Calculated properties

| Crystal | Space group | Case | Theory | Remark | Result | lab value |
|---|---|---|---|---|---|---|
| Sr2TiMnO6 | Fm-3m | +5.4% shear strain between [001] and [110] | LDA | - | theoretical VBM–CBM gap 0.4 eV | - |
| Fe3CoB2 | Fmm2 | - | PET-OMat-S (machine-learned potential) | - | frequency of the lowest Γ-point optical mode (negative values denote imaginary frequencies) 136.1 cm-1 | - |
| Mg4HfTiO8 | P2221 | +2.4% biaxial strain in the (001) plane | AM05 | - | theoretical VBM–CBM gap 3.6 eV | - |
| half-Heusler NiErSb | F-43m | - | PBEsol | - | magnetic moment 0.9 μB/atom | - |
| tantalum silicide Ta3Si | Pm-3n | with the lattice vectors of V3Si | r2SCAN | without LO-TO splitting | highest phonon wavenumber at q = 0 (without LO–TO splitting) 434 cm-1 | - |
| CeC3O6H3 | R3m | (0001) plane strained biaxially by +2%, remaining dimensions unchanged | PBEsol | - | magnetic moment 0.1 μB/atom | - |
| scandium cobalt nickel oxide ScCoNiO4 | Pmc21 | - | r2SCAN | - | max. atomic spin moment ms 1.910 Bohr magnetons | - |
| TaCu3As2I2 | Cmm2 | - | HSE06 | - | theoretical minimum vertical band gap 1.526 eV | - |
| strontium aluminum zirconium oxide SrAl2ZrO6 | P4/mmm | - | PBEsol | - | formation energy per atom -3.0 eV/atom | - |
| tin sulfide SnS2 | - | free-standing 2D crystal, uniaxial ε = +2% along the shortest lattice translation | PBEsol | without LO-TO splitting | highest phonon wavenumber at q = 0 (without LO–TO splitting) 352 cm-1 | - |
| intermetallic ZrTa2 | Fmmm | - | PBE | - | bulk modulus K 144 GPa | - |
| Be2MgZn2O5 | Cm | - | CHGNet 0.3.0 (machine-learned potential) | - | V/N 10 Å^3/atom | - |
| ordered In0.2Ga0.2Al0.6P | Imm2 | (010) plane strained biaxially by +1.2% | PBEsol | - | lattice constant a 3.965 Å; unit-cell parameter b 3.893 Å; unit cell dimension c 28.06 Å; volumetric mass density 3.223 g/cm³; average nearest-neighbor distance 2.395 Å; shortest In–neighbor distance in the first coordination shell 2.520 Å | - |
| barium titanium tin oxide Ba2TiSnO6 | Fm-3m | at 6 GPa | LDA | - | theoretical minimum vertical band gap 3.201 eV | - |
| tungsten molybdenum vanadium selenide WMo2VSe8 | P-6m2 | - | LDA | - | magnetic moment 0.0 μB/atom | - |
| orthorhombic MgGeN2 | Pna21 | - | PBEsol | - | lattice constant a 5.499 Å; unit-cell parameter b 6.620 Å; unit cell dimension c 5.174 Å; volumetric mass density 4.407 g/cm³; average nearest-neighbor distance 1.913 Å | a = 5.502, b = 6.625, c = 5.184 Å (293 K, powder XRD, on the paper's own axes), density = 4.41 g/cm³ (X-ray density, X-ray powder diffraction) |
| intermetallic Ru3Co2Ni | P-3m1 | with the lattice vectors of Fe3Co2Ni | revPBE | - | theoretical VBM–CBM gap 0.0 eV | - |
| FeB-type TiSi | Pnma | +1.6% uniaxial strain along [001] | PBEsol | - | V/N 15 Å^3/atom | - |
| cobalt palladium nickel silicide CoPd3Ni2Si3 | I-4m2 | at 6 GPa | r2SCAN | - | density of electronic states g(E) within roughly 0.2 eV on either side of the Fermi level 0.607 states/eV per atom | - |
| Fe2CuNi5 | Pmmm | +1% biaxial strain in the (001) plane | r2SCAN | - | density of electronic states g(E) within roughly 0.2 eV on either side of the Fermi level 0.549 states/eV per atom; DOS spin polarization near EF -49.86 %; max. atomic spin moment ms 3.233 Bohr magnetons | - |
| H2MnFeO4 | Pmc21 | - | PET-OMat-S (machine-learned potential) | - | frequency of the lowest Γ-point optical mode (negative values denote imaginary frequencies) -354.5 cm-1 | - |
| Bi2SbTe3 | P3m1 | - | LDA | - | V/N 32 Å^3/atom | - |
| ordered ZnS0.5Se0.5 | P3m1 | - | PBE0@PBE | - | theoretical minimum vertical band gap 3.136 eV | - |
| ordered Sn0.2Si0.8C | P3m1 | uniaxial strain ∥ [0001]: +2% | MACE-MPA-0 (machine-learned potential) | - | V/N 12 Å^3/atom | - |
| iron nickel nitride Fe3NiN | Pm-3m | - | PBEsol | - | lattice constant a 3.716 Å; volumetric mass density 7.775 g/cm³; average nearest-neighbor distance 2.012 Å; shortest N–neighbor distance in the first coordination shell 1.858 Å; longest N bond length in the first coordination shell 1.858 Å | a = 3.79 Å (cubic antiperovskite) |
| NbZrBSi | R3m | with the lattice vectors of ZrNbCSi | PBEsol | - | density of electronic states g(E) within roughly 0.2 eV on either side of the Fermi level 0.366 states/eV per atom; average Fermi velocity 4.351 10⁵ m/s | - |
| intermetallic RhAg2Cu2Al5 | Cm | - | PBE | - | formation energy per atom -0.3 eV/atom | - |
| ordered Mg0.25Zn0.75S | P3m1 | - | PBEsol | - | formation energy per atom -1.0 eV/atom | - |
| TiSiO4 | F-43m | (001) plane strained biaxially by +1.5% | PBE | without LO-TO splitting | highest phonon wavenumber at q = 0 (without LO–TO splitting) 1041 cm-1 | - |
| ordered Cd0.5Zn0.5S | R3m | - | Stillinger-Weber (force field) | - | VRH shear modulus G 38.48 GPa; E_VRH 99.34 GPa; single-crystal elastic constant C11 139.1 GPa; single-crystal elastic constant C12 51.79 GPa; single-crystal elastic constant C13 48.93 GPa; single-crystal elastic constant C33 135.3 GPa | - |
| SnHfSrBaO6 | F-43m | uniaxial strain ∥ [110]: +0.75% | PBEsol | - | elastic strain energy 0.518 meV per atom; uniaxial stress (tension positive) 1.774 GPa | - |
| YRu2P2 | I4/mmm | - | PBEsol | - | V/N 15 Å^3/atom | - |